Crystal	Space group	System	Theory	Remark	Result	expt.
Cd₄ZnSeTe₄(100) slab	#119	6.7 Å film	GGA-PBEsol	-	calculated smallest direct gap 1.287 eV	-
ordered Hg₀.₅Zn₀.₅S(010) slab	#26	13.8 Å film	HSEsol	-	calculated smallest direct gap 1.900 eV	-
Ga₃NAsSb(100) slab	#44	5.6 Å film	HISS	-	calculated smallest direct gap 0.521 eV	-
Ti5Se4	I4/m	(001) surface, 3.4 Å film	HSEsol	doubtful: the gap is so narrow that the bands may be crossed or inverted	calculated smallest direct gap 0.104 eV	-
NaAlSe₂(110) slab	#122	11.7 Å film	GW (G0W0 from r2SCAN)	-	calculated smallest direct gap 5.017 eV	-
Zn₂SiO₄(100) slab	#121	9.4 Å film	HSE	-	calculated smallest direct gap 4.439 eV	bulk Zn2SiO4 (willemite, R-3): band gap = 5.4 eV
HgTl₄S₂(100) slab	#2	3.9 Å film	HISS+SOC	-	calculated smallest direct gap 2.040 eV	-
In₂AsBi(110) slab	#122	6.9 Å film	sX-LDA	-	calculated smallest direct gap 0.567 eV	-
Tl5F3Br2	C2/m	-	HSE	-	calculated smallest direct gap 3.058 eV; hole mass (harmonic mean over directions) 0.721 m_e	-
TlTaF₆(11-20) slab	#166	3.9 Å film	HSE	-	calculated smallest direct gap 6.546 eV	-
Bi₂OSF₂(110) slab	#26	3.4 Å film	r²SCAN	-	calculated smallest direct gap 2.273 eV	-
ordered Ga₀.₄Al₀.₆Sb	#119	-	HSE	-	calculated smallest direct gap 1.473 eV	-
InGaNAs(110) slab	#26	9.9 Å film	HSE	-	calculated smallest direct gap 1.430 eV	-
Rb2Cd2OSe2	C2/m	(010) surface, 6.4 Å film	r²SCAN	-	calculated smallest direct gap 1.936 eV	-
Cu₂SiTe₃(100) slab	#44	4.2 Å film	HSE	-	calculated smallest direct gap 1.511 eV	-
BeZnSn₂As₄(100) slab	#121	14.4 Å film	HSEsol	-	calculated smallest direct gap 0.294 eV	-
SrIn₂I₄	#12	-	HSE	-	calculated smallest direct gap 3.238 eV	-
ordered TlBr₀.₈I₀.₂	#12	-	HSEsol	-	calculated smallest direct gap 2.827 eV	-
NaGaO₂	-	(010)-oriented film, about 7 Å thick	HSE	-	calculated smallest direct gap 4.048 eV	-
MgO(10-10) slab	#186	11.3 Å film	HSE	-	calculated smallest direct gap 3.493 eV	bulk MgO (Fm-3m): band gap = 7.8 eV
InGaSeTe	#186	two-dimensional structure, 3 layers	MS1	-	calculated smallest direct gap 0.993 eV	-
Sr₃SeTe₂	#71	-	GGA-PBEsol	-	calculated smallest direct gap 2.184 eV	-
Ga3Al2P3Sb2	Imm2	(100) surface, 4.0 Å film	HSE	-	calculated smallest direct gap 2.292 eV	-
BaSe3	Cmcm	(001) surface, 14.6 Å film	HSE	-	calculated smallest direct gap 1.380 eV	bulk BaSe3 (P-421m): smallest direct gap = 1.7 eV (powder, optical absorption edge)